DFT results

* Hf-Sc-Ru-In compound Hf₂ScRu₄In (space group P2/m): PET-OMat-S (machine-learned potential) volume 16.8 Å³/atom
* Au2Cu3InSn6 (space group P-3m1): DFT (r2SCAN) volume 21.6 Å³/atom
* strontium gallium antimonide SrGaSb (space group Pnma): DFT (r2SCAN) volume 30.7 Å³/atom
* Pt-Ni-Cu compound Pt₄NiCu₅ (space group C2/m): EAM (force field) volume 12.3 Å³/atom
* Sr-Ca-Ru-Ga compound Sr₇CaRu₄Ga₄ (space group R3m): hybrid DFT (HSE06) volume 32.5 Å³/atom
* TiPt2Ga (space group P63/mmc): DFT (r2SCAN) volume 16.0 Å³/atom
* BaSr7Pd2Au6 (space group Fmm2): DFT (r2SCAN) volume 29.5 Å³/atom
* Ta-W compound Ta₂W (space group P-3m1): DFT (r2SCAN) volume 17.2 Å³/atom
* lanthanum cobalt iridium germanide LaCoIrGe₂ (space group I-4m2): DFT (PBEsol) volume 17.5 Å³/atom
* Nb-Sn compound Nb₂Sn₃ (space group Cmce): DFT (PBEsol) volume 20.9 Å³/atom
* C₄Fe₃LuMnSc (space group C2): hybrid DFT (HSE06) volume 10.4 Å³/atom
* ordered Ba₀.₇₅Sr₀.₂₅ (space group Cmcm): PET-OMAD-S (machine-learned potential) volume 56.3 Å³/atom
* Ta-Ti-Rh-Cu compound Ta₃TiRh₄Cu₁₆ (space group P-43m): DFT (r2SCAN) volume 12.6 Å³/atom
* Ni5Ga2Sb (space group I4/mmm): DFT (r2SCAN) volume 12.3 Å³/atom
* Sn3Te2S2 (space group C2/m): PET-OMAD-S (machine-learned potential) volume 28.1 Å³/atom
* beryllium mercury telluride Be₃HgTe₄ (space group P-43m): WC volume 25.0 Å³/atom
* Hf2Fe2IrRhAl2 (space group P-4m2): hybrid DFT (HSE06) volume 14.4 Å³/atom
* delafossite AgInO₂: MACE-MPA-0 (machine-learned potential) volume 15.6 Å³/atom [measured: volume = 14.63 Å³/atom (diffraction)]
* CSi₄Sn (space group Imm2): PET-MAD-S 1.6 (machine-learned potential) volume 18.4 Å³/atom
* Ti3InN (space group C2/m): PET-OMAD-S (machine-learned potential) volume 14.7 Å³/atom
* V-Al compound VAl₅ (space group P6₃22): DFT (r2SCAN) volume 15.0 Å³/atom
* TaMnCoAl (space group F-43m): MACE-MPA-0 (machine-learned potential) volume 13.1 Å³/atom
* Al₃As₂BP₂ (space group Cm): PET-MAD-S 1.6 (machine-learned potential) volume 19.3 Å³/atom
* strontium calcium nickel silicide SrCaNiSi₃ (space group P-62m): DFT (r2SCAN) volume 20.7 Å³/atom